According to r2SCAN+rVV10, Ag2 Ge1 Se1 Te2 (space group Cmc2_1) has an average volume per atom of 29 Å³/atom.

According to r2SCAN+rVV10, Hg1 Se2 (space group C2/c) has an average volume per atom of 27 Å³/atom.

At the HSE06 level, HgZnSe2 (space group I-42d) shows an average volume per atom of 26 Å³/atom.

At the HSE06+D3 level, InAl4BiSb4 (space group R3m) shows an average volume per atom of 30 Å³/atom.

At the r2SCAN level, Au7 Br1 Cs4 Rb4 (space group P-43m) shows an average volume per atom of 37 Å³/atom.

At the r2SCAN level, LiCu3Tc6Te3S8 (space group R-3c) shows an average volume per atom of 22 Å³/atom.

According to r2SCAN, Mg10N (space group C2/m) has an average volume per atom of 20 Å³/atom.

According to r2SCAN, B3 Nb1 Tc1 (space group Cmcm) has an average volume per atom of 10 Å³/atom.

According to r2SCAN+U, Cu2 O4 Pb1 (space group I4_1/a) has an average volume per atom of 11 Å³/atom.

According to r2SCAN, Fe1 N1 (space group F-43m) has an average volume per atom of 11 Å³/atom. Experiment gives Fe1 N1 (F-43m) a volume of 9.99 Å³/atom (diffraction).

At the r2SCAN+rVV10 level, In1 P1 Se1 Si1 (space group R3m) shows an average volume per atom of 25 Å³/atom.

At the r2SCAN level, Al1 As1 V6 (space group F4_132) shows an average volume per atom of 13 Å³/atom.

At the r2SCAN+U level, Fe2WO5 (space group Cc) shows an average volume per atom of 12 Å³/atom.

According to r2SCAN, Pt1 Sn1 Zn1 (space group F-43m) has an average volume per atom of 20 Å³/atom.

According to r2SCAN+rVV10, PtAuTe4 (space group P2/m) has an average volume per atom of 26 Å³/atom.

According to PBEsol, orthorhombic Pb2Sb2O7 (space group Ima2) has an average volume per atom of 14 Å³/atom. As measured, it has a volume of 13.93 Å³/atom (diffraction).